Simulation summary

* (101̄0)-oriented Na₂PtC₂ surface in P3̄m1, Na-terminated, with PtC₂ beneath: r2SCAN tensile surface stress averaged over directions 0.4 N/m
* FeNbF6 in P-1, (-111) surface, ending in F over 2 F: r2SCAN+U outer atoms move out from slab middle (F) 0.04 Å
* HfO2 in Pca21, Mg on Hf's site next to a vacancy of O: r2SCAN binding energy (positive if they attract) (Mg_Hf(-2) + v_O(+2) → Mg_Hf–v_O(0)) 1.52 eV, binding energy (positive if they attract) (Mg_Hf(-2) + v_O(+1) → Mg_Hf–v_O(-1)) 0.81 eV, binding energy (positive if they attract) (Mg_Hf(-2) + v_O(0) → Mg_Hf–v_O(-2)) 0.10 eV, binding energy (positive if they attract) (Mg_Hf(-2) + v_O(-2) → Mg_Hf–v_O(-4)) -0.48 eV
* MgSiP2 in Pna21, (010) surface, ending in P over MgSi, from the bulk band edges: HSE06 electron affinity 3.38 eV
* (101̄)-oriented Fe₂O(SO₄)₂ surface in C2/m, O-terminated, with FeO₂ beneath: r2SCAN+U outer atoms move out from slab middle (O) -0.35 Å
* 2H-InAs: r2SCAN+rVV10 volume 28.1 Å³/atom [experimental value: InAs (F-43m): volume 27.79 Å³/atom (diffraction)]
* (101)-oriented SrRuO₃ surface in I4/mcm, terminated by a half layer of Ru, with O beneath: r2SCAN tensile surface stress averaged over directions -1.3 N/m
* KPt₂S₃ in R3̄m, chlorine substitutional on sulfur (Cl(S)): DD-RSH-CAM transition level above valence band (+1/0) 1.32 eV, transition level below conduction band (+1/0) 1.18 eV, transition level above valence band (0/-1) 2.04 eV, transition level below conduction band (0/-1) 0.46 eV
* (010)-oriented Ti₄InN surface in Cmcm, terminated by 2 Ti, with TiInN beneath: r2SCAN outer atoms move out from slab middle (Ti) -0.03 Å
* (001)-oriented post-perovskite MgGeO₃ surface in Cmcm, MgO-terminated, with O beneath, from the bulk band edges: r2SCAN electron affinity 3.11 eV
* MgAg2In in Fm-3m, neutral Ag vacancy, Ag-rich: r2SCAN formation energy 0.15 eV
* ordered zinc-blende Si₀.₅Ge₀.₅, migration of the hydrogen interstitial, q = -1: RPA+ on HSE06's orbitals migration barrier (in all three dimensions) 0.89 eV
* pyrite-type PtSb2 in Pa-3, (100) surface, ending in Sb over Pt: r2SCAN tensile surface stress averaged over directions -1.4 N/m
* Hf₂CuGe in P2₁/m, neutral missing copper atom (v(Cu)), μ_Cu at the Cu-rich limit: r2SCAN formation energy 1.52 eV
* ordered Cd₀.₂₅Zn₀.₇₅Se in P4̄3m, erbium substitutional on cadmium (Er(Cd)), in the growth environment that most promotes this defect: r2SCAN with HSE06 band edges formation energy with Fermi level in mid gap 0.79 eV
* (100)-oriented Ag₂HgSnSe₂S₂ surface in C2, Ag-terminated, with Se beneath: r2SCAN+rVV10 outer atoms move out from slab middle (Ag) -1.22 Å
* LaSi₂P₆ in Cmc2₁, missing lanthanum atom (v(La)), 4a site, fractional coordinates 0, 0.31, 0.98, growth limit where the defect forms most readily: r2SCAN with HSE06 band edges (remark: further charges may be stable) formation energy with Fermi level in mid gap 2.10 eV
* (111)-oriented LaYCuSi₃ surface in Fmmm, terminated by 2 Si, with LaY beneath: r2SCAN tensile surface stress averaged over directions 1.2 N/m
* (101)-oriented beta1-NiZn surface, NiZn-terminated, with NiZn beneath: r2SCAN outer atoms move out from slab middle (Zn) 0.14 Å, outer atoms move out from slab middle (Ni) -0.14 Å
* YGaS₃ in Ama2, zirconium substitutional on yttrium (Zr(Y)), in the growth environment that most promotes this defect: r2SCAN+rVV10 with HSE06 band edges (remark: further charges may be stable) formation energy with Fermi level at valence band top (charge +1) -1.34 eV, formation energy with Fermi level at valence band top (charge 0) 0.68 eV
* CsBeAsO4 in Pna21, (100) surface, ending in half a plane of Cs2O2 over BeAs, 2 O, O, O, 2 O, BeAs and Cs2O2, from the bulk band edges: HSE06 electron affinity 0.54 eV
* (213̄4)-oriented In₆IrO₁₂ surface in R3̄, O-terminated, with In₆IrO₁₀ beneath: r2SCAN outer atoms move out from slab middle (O) -0.22 Å
* Ca2LaSbO6 in P21/c, (001) surface, ending in O over Ca, from the bulk band edges: r2SCAN electron affinity 0.62 eV
* Y₂Br₅ in P2₁/m: r2SCAN+rVV10 exfoliation energy 14.5 meV/Å², exfoliation energy 62 meV/atom, layer ionisation energy 4.49 eV, layer electron affinity 3.77 eV